DFT results

K2WO4 (C2/m) was studied in revTPSS, where its calculated bandgap equals 4.82 eV. post-perovskite CaPtO3 was studied in r²SCAN+rVV10, where its mean atomic volume equals 11.3 Å^3/atom. Experimentally, it has a volume of 11.40 Å³/atom (diffraction). Within r²SCAN+D3, cotunnite-type SrH2 is found to have a unit cell dimension a of 6.299 angstrom, a b-axis lattice constant of 3.818 angstrom and a cell parameter along the c axis of 7.262 angstrom. When SrH2 (Pnma) is measured, a = 6.361, b = 3.857, c = 7.303 Å (293 K, diffraction, on the paper's own axes). Within DFT (r2SCAN), B6P (R-3m, #166) is found to have a unit cell dimension a of 5.979 angstrom and a cell parameter along the c axis of 11.834 angstrom. Experimentally, it has a = 5.984, c = 11.85 Å (rhombohedral, hexagonal axes).